{"compound": "Zn3Hg2Se2Te3", "space_group": "R3m, no. 160", "method": "HSE06", "computed smallest direct gap [eV]": 0.290}
{"compound": "MoW3Te8", "space_group": "P-6m2, no. 187", "method": "LDA", "volume [Å³ per atom]": 24.2}
{"compound": "Ni3CoMn", "space_group": "Cm, no. 8", "method": "MACE-MPA-0 (machine-learned potential)", "volume [Å³ per atom]": 11.4}
{"compound": "NaAlS2", "space_group": "I-42d", "method": "PBEsol", "Debye temperature (elastic) [K]": 280.3}
{"compound": "Al2PSb", "space_group": "R3m, no. 160", "system": "under 1 GPa pressure", "method": "PBEsol on HSE06 bands + SOC", "remark": "doubtful: the k-mesh, or the interpolation on it, may be too coarse", "one-third of the trace of the hole mobility tensor at room temperature [cm²/Vs]": 660.0, "hole mobility perpendicular to the c axis at room temperature [cm²/Vs]": 923.6, "μh,c (300 K) [cm²/Vs]": 132.7}
{"compound": "NbTi5C3N3", "space_group": "P4mm", "method": "r2SCAN", "phonon-induced electrical resistivity parallel to the basal plane at room temperature [micro-ohm cm]": 23.71, "ρc (phonon-limited, 300 K) [micro-ohm cm]": 29.52, "dimensionless electron–phonon coupling λel-ph": 0.686, "conduction-electron mean free path at room temperature [nm]": 4.299}
{"compound": "WN2", "space_group": "Fd-3m", "system": "+3.6% biaxial strain in the (001) plane", "method": "PBEsol", "remark": "without LO-TO splitting", "maximum zone-center phonon frequency (no LO-TO splitting) [cm^-1]": 1194}
{"compound": "Co2YSiSb", "space_group": "I4mm, no. 107", "method": "PBEsol", "lowest Γ-point phonon frequency excluding acoustic modes (imaginary reported as negative) [cm^-1]": 136.5}
{"compound": "TiInSi", "space_group": "Cmcm", "method": "HSE06", "volume [Å³ per atom]": 17.3}
{"compound": "r-BN", "system": "under 4.5 GPa pressure", "method": "rev-vdW-DF2", "volume [Å³ per atom]": 8.1, "experiment": "BN (F-43m) at ambient pressure: volume 5.91 Å³/atom (diffraction)"}
{"compound": "Mg2Sb2O7", "space_group": "C2/m", "method": "PBEsol", "me* [m0]": 0.34}
{"compound": "Zn3Pd3Mg5Lu", "space_group": "Imm2, no. 44", "method": "PBEsol", "average DOS within approximately ±0.4 eV of the Fermi level [states/eV per atom]": 0.376}
{"compound": "AlRuTa2", "space_group": "Immm, no. 71", "method": "HSE06", "average DOS within approximately ±0.2 eV of the Fermi level [states/eV per atom]": 0.516, "avg. Fermi velocity vF [10⁵ m/s]": 4.947}
{"compound": "RbCsN3I", "space_group": "P4212, no. 90", "method": "r2SCAN+D3(BJ)", "total (electronic + ionic) dielectric constant": 5.9}
{"compound": "SrMn2Sb2", "space_group": "P-3m1", "method": "PBEsol", "remark": "not the ground state", "average DOS within approximately ±0.2 eV of the Fermi level [states/eV per atom]": 1.208, "spin polarization near EF [%]": -51.50, "largest local magnetic moment (spin contribution) [μB]": 3.246}
{"compound": "Mg2SnTl2Te4", "space_group": "C2/m, no. 12", "method": "PET-OMAD-S (machine-learned potential)", "lowest Γ-point phonon frequency excluding acoustic modes (imaginary reported as negative) [cm^-1]": 29.28}